DFT results

When LaZnAsO (tetragonal ZrCuSiAs-type, P4/nmm) at ambient pressure is measured, the band gap is 1.5 eV (quoted from earlier work). At the DFT (r2SCAN) level, LaZnAsO [P4/nmm] (at 4 GPa) shows a calculated direct gap E_g,dir of 0.752 eV.